When SrAl2ZrO6 [P4/mmm] (at 4 GPa) is calculated with r2SCAN, the mean electron mass is 0.64 electron masses.
We ran GFN1-xTB (tight binding) on Co3 Ni1 Si8 [Cmmm, no. 65] (+3% [100] uniaxial strain) and found that its energy relative to the unstrained cell is 4.561 meV/atom and its uniaxial stress, positive in tension is 3.542 GPa.
We ran PBEsol on ordered AlAs0.25Sb0.75 [R3m, no. 160] and found that its energy of formation is -0.2 eV per atom.
We ran PBE+U on Co1 F6 Hf3 O4 [Fm-3m, no. 225] and found that its net moment is 0.0 μB per atom.
When La1 Mn1 O8 W2 [P-1, no. 2] is calculated with r2SCAN, the largest spin moment on one atom is 4.430 μB.
We ran PBE on thallium calcium chloride (TlCaCl3) [Pm-3m, no. 221] (constrained to the CsCaCl3 lattice) and found that its lowest optical phonon at the zone centre (negative if imaginary) is -41.65 cm⁻¹.
When rock-salt lanthanum monoxide is calculated with AM05, the elastic constant C44 is 53.46 GPa, the Poisson's ratio (Hill average) is 0.283, the longitudinal speed of sound in a polycrystal is 5.438 km/s, the transverse speed of sound in a polycrystal is 2.994 km/s and the elastic Debye temperature is 389.9 K. As measured, it has a Debye temperature of 305 K (polycrystal, calorimetric, normal-state heat capacity).
When In2Al2S3Se [Pm] (+1.5% biaxial strain in the (010) plane) is calculated with PBEsol, the longest distance from Se to its first shell of neighbours is 2.677 Å and the strain normal to the (010) plane is -0.556 %.
We ran HSE06@PBE on orthorhombic zinc germanium dinitride and found that its calculated band gap is 3.3 eV. Measurements on it find a band gap of 3.2 eV (powder, diffuse reflectance at room temperature).
We ran AM05 on As1 Ba1 Y1 [I4/mmm, no. 139] (ε_biax = +1% in the (110) plane) and found that its volume is 28 Å³ per atom.
When Al1 Co1 Cu1 [P3m1, no. 156] is calculated with r2SCAN, the net moment is 0.5 μB per atom.
We ran RPBE on bcc elemental tantalum and found that its elastic constant C44 is 79.63 GPa. In experiments on Ta (Im-3m), the C44 is 82 GPa (single crystal, 300 K).